First-principles data

HSE06 gives Ca2BiScO6 [P21/c] an electronic part of the relative permittivity (ε$_{el}$) of 4.12, a refractive index of 2.03, an optical anisotropy Δn of 0.019, a below-gap reflectance of 0.115 and an α$_{el}$ of 15.6 Å³ per formula unit.

r²SCAN and HSE06 gives Rb2Na2IrO4 [P21/c] an electronic part of the relative permittivity (ε$_{el}$) of 3.34, an ionic dielectric constant ε$_{ion}$ of 4.89, a refractive index of 1.83, an optical anisotropy Δn of 0.137, a below-gap reflectance of 0.085 and an α$_{el}$ of 15.9 Å³ per formula unit.

HSE06 predicts that AgScHfS$_4$ [No. 74] has an electronic part of the relative permittivity (ε$_{el}$) of 6.76, a refractive index of 2.60, an optical anisotropy Δn of 0.075, a below-gap reflectance of 0.197 and an α$_{el}$ of 24.0 Å³ per formula unit.

HSE06 gives CdBe$_2$Se$_3$ [No. 43] an electronic part of the relative permittivity (ε$_{el}$) of 5.84, a refractive index of 2.42, an optical anisotropy Δn of 0.047, a below-gap reflectance of 0.172 and an α$_{el}$ of 18.1 Å³ per formula unit.

PBEsol+U gives low-temperature tetragonal La$_2$NiO$_4$ an electronic part of the relative permittivity (ε$_{el}$) of 5.33, an ionic dielectric constant ε$_{ion}$ of 19.9, a refractive index of 2.31, an optical anisotropy Δn of 0.072, a below-gap reflectance of 0.156 and an α$_{el}$ of 13.3 Å³ per formula unit.

r²SCAN and r²SCAN+rVV10 predicts that (ClO$_2$)GeF$_5$ [No. 20] (remark: has imaginary modes) has an electronic part of the relative permittivity (ε$_{el}$) of 2.47, a refractive index of 1.57, an optical anisotropy Δn of 0.166, a below-gap reflectance of 0.049, an α$_{el}$ of 9.29 Å³ per formula unit and a highest polar LO phonon frequency of 1369 cm-1.

r2SCAN gives BaSrBiSbO$_6$ [No. 2] an electronic part of the relative permittivity (ε$_{el}$) of 4.77, an ionic dielectric constant ε$_{ion}$ of 23.2, a refractive index of 2.18, an optical anisotropy Δn of 0.031, a below-gap reflectance of 0.138 and an α$_{el}$ of 20.3 Å³ per formula unit.

HSE06 predicts that LiCa$_2$C$_3$H [No. 127] has an electronic part of the relative permittivity (ε$_{el}$) of 5.98, a refractive index of 2.45, an optical anisotropy Δn of 0.257, a below-gap reflectance of 0.176 and an α$_{el}$ of 12.9 Å³ per formula unit.

r²SCAN and r²SCAN+rVV10 predicts that LiOH [No. 129] has an electronic part of the relative permittivity (ε$_{el}$) of 2.23, an ionic dielectric constant ε$_{ion}$ of 3.95, a refractive index of 1.49, an optical anisotropy Δn of 0.029, a below-gap reflectance of 0.039 and an α$_{el}$ of 1.77 Å³ per formula unit. Experimentally, LiOH (P4/nmm) has a refractive index of 1.464 (at 589 nm).

HSE06 gives SrGa2Sb2O7 [R32] an electronic part of the relative permittivity (ε$_{el}$) of 3.29, a refractive index of 1.81, an optical anisotropy Δn of 0.141, a below-gap reflectance of 0.084 and an α$_{el}$ of 21.0 Å³ per formula unit.

HSE06 predicts that SnGeO$_3$ [No. 148] has an electronic part of the relative permittivity (ε$_{el}$) of 4.26, a refractive index of 2.06, an optical anisotropy Δn of 0.059, a below-gap reflectance of 0.120 and an α$_{el}$ of 9.07 Å³ per formula unit.

r2SCAN gives La2YSbO7 [Imma] an electronic part of the relative permittivity (ε$_{el}$) of 4.06, an ionic dielectric constant ε$_{ion}$ of 16.1, a refractive index of 2.01, an optical anisotropy Δn of 0.021, a below-gap reflectance of 0.113 and an α$_{el}$ of 19.4 Å³ per formula unit.

r2SCAN gives Ge$_2$OF$_5$ [No. 12] an electronic part of the relative permittivity (ε$_{el}$) of 2.83, an ionic dielectric constant ε$_{ion}$ of 35.0, a refractive index of 1.68, an optical anisotropy Δn of 0.053, a below-gap reflectance of 0.065 and an α$_{el}$ of 8.25 Å³ per formula unit.

r²SCAN+U and HSE06 predicts that Ca2MnCrN4 [Pmmn] (remark: has imaginary modes) has an electronic part of the relative permittivity (ε$_{el}$) of 7.28, a refractive index of 2.70, an optical anisotropy Δn of 0.360, a below-gap reflectance of 0.211, an α$_{el}$ of 17.4 Å³ per formula unit and a highest polar LO phonon frequency of 908 cm-1.

HSE06 gives La2CoCrO6 [R-3] an electronic part of the relative permittivity (ε$_{el}$) of 5.42, a refractive index of 2.33, an optical anisotropy Δn of 0.045, a below-gap reflectance of 0.159 and an α$_{el}$ of 16.3 Å³ per formula unit.

HSE06 gives Eu2Sn2O7 [Fd-3m] an electronic part of the relative permittivity (ε$_{el}$) of 4.02, a refractive index of 2.01, an optical anisotropy Δn of 0.000, a below-gap reflectance of 0.112 and an α$_{el}$ of 17.4 Å³ per formula unit.

r2SCAN gives Ca$_3$BCNCl$_2$ [No. 62] an electronic part of the relative permittivity (ε$_{el}$) of 4.01, an ionic dielectric constant ε$_{ion}$ of 5.76, a refractive index of 2.00, an optical anisotropy Δn of 0.189, a below-gap reflectance of 0.111 and an α$_{el}$ of 17.8 Å³ per formula unit.

HSE06 predicts that Al(SO$_4$)F [No. 15] has an electronic part of the relative permittivity (ε$_{el}$) of 2.37, a refractive index of 1.54, an optical anisotropy Δn of 0.041, a below-gap reflectance of 0.045 and an α$_{el}$ of 5.72 Å³ per formula unit.

HSE06 predicts that Sr8RhSi2O14 [C2] has an electronic part of the relative permittivity (ε$_{el}$) of 3.46, a refractive index of 1.86, an optical anisotropy Δn of 0.028, a below-gap reflectance of 0.090 and an α$_{el}$ of 39.1 Å³ per formula unit.

HSE06 predicts that ZnMn$_2$SnO$_6$ [No. 146] has an electronic part of the relative permittivity (ε$_{el}$) of 6.49, a refractive index of 2.55, an optical anisotropy Δn of 0.092, a below-gap reflectance of 0.190 and an α$_{el}$ of 16.8 Å³ per formula unit.

r2SCAN gives CaZn(CO3)2 [R-3] an electronic part of the relative permittivity (ε$_{el}$) of 2.90, an ionic dielectric constant ε$_{ion}$ of 6.40, a refractive index of 1.70, an optical anisotropy Δn of 0.200, a below-gap reflectance of 0.068 and an α$_{el}$ of 9.93 Å³ per formula unit. Experiment gives it a refractive index of 1.75 (minrecordite, at 589 nm, in the basal plane).

HSE06 gives cubic Ca$_3$PCl$_3$ an electronic part of the relative permittivity (ε$_{el}$) of 3.87, a refractive index of 1.97, an optical anisotropy Δn of 0.000, a below-gap reflectance of 0.106 and an α$_{el}$ of 21.1 Å³ per formula unit.

r2SCAN predicts that HgTeO$_3$ [No. 2] has an electronic part of the relative permittivity (ε$_{el}$) of 4.76, an ionic dielectric constant ε$_{ion}$ of 12.8, a refractive index of 2.18, an optical anisotropy Δn of 0.054, a below-gap reflectance of 0.138 and an α$_{el}$ of 10.6 Å³ per formula unit.

HSE06 predicts that Li$_3$TaO$_4$ [No. 13] has an electronic part of the relative permittivity (ε$_{el}$) of 3.45, a refractive index of 1.86, an optical anisotropy Δn of 0.041, a below-gap reflectance of 0.090 and an α$_{el}$ of 7.98 Å³ per formula unit.

HSE06 gives BaTiF$_6$ [No. 166] an electronic part of the relative permittivity (ε$_{el}$) of 2.42, a refractive index of 1.56, an optical anisotropy Δn of 0.038, a below-gap reflectance of 0.047 and an α$_{el}$ of 8.80 Å³ per formula unit.

r²SCAN and r²SCAN+rVV10 gives BiCO$_3$ [No. 166] an electronic part of the relative permittivity (ε$_{el}$) of 5.24, an ionic dielectric constant ε$_{ion}$ of 47.7, a refractive index of 2.29, an optical anisotropy Δn of 0.074, a below-gap reflectance of 0.154 and an α$_{el}$ of 9.29 Å³ per formula unit.

HSE06 gives K2NiP2 [Cmcm] an electronic part of the relative permittivity (ε$_{el}$) of 5.96, a refractive index of 2.44, an optical anisotropy Δn of 0.565, a below-gap reflectance of 0.176 and an α$_{el}$ of 18.2 Å³ per formula unit.

r2SCAN gives CaLa$_2$ZrO$_6$ [No. 148] an electronic part of the relative permittivity (ε$_{el}$) of 4.28, an ionic dielectric constant ε$_{ion}$ of 51.8, a refractive index of 2.07, an optical anisotropy Δn of 0.058, a below-gap reflectance of 0.121 and an α$_{el}$ of 18.5 Å³ per formula unit.

r2SCAN gives CaCu$_2$O$_2$ [No. 141] an electronic part of the relative permittivity (ε$_{el}$) of 6.05, an ionic dielectric constant ε$_{ion}$ of 16.1, a refractive index of 2.46, an optical anisotropy Δn of 0.116, a below-gap reflectance of 0.178 and an α$_{el}$ of 9.77 Å³ per formula unit.

r²SCAN and r²SCAN+rVV10 predicts that 2H-GaS has an electronic part of the relative permittivity (ε$_{el}$) of 5.86, an ionic dielectric constant ε$_{ion}$ of 2.17, a refractive index of 2.42, an optical anisotropy Δn of 0.325, a below-gap reflectance of 0.173 and an α$_{el}$ of 6.37 Å³ per formula unit. When it is measured, the electronic permittivity is 5.3 (hexagonal, along c) and the refractive index is 2.715 (at 633 nm).

r2SCAN gives ScTiTaO$_6$ [No. 102] (remark: has imaginary modes) an electronic part of the relative permittivity (ε$_{el}$) of 5.51, a refractive index of 2.35, an optical anisotropy Δn of 0.131, a below-gap reflectance of 0.162, an α$_{el}$ of 14.6 Å³ per formula unit and a highest polar LO phonon frequency of 813 cm-1.

r²SCAN+rVV10 and HSE06 predicts that C$_{18}$H$_{20}$MnN$_4$O$_8$ [No. 2] has an electronic part of the relative permittivity (ε$_{el}$) of 2.75, a refractive index of 1.66, an optical anisotropy Δn of 0.318, a below-gap reflectance of 0.061, an α$_{el}$ of 40.8 Å³ per formula unit and a highest polar LO phonon frequency of 3423 cm-1.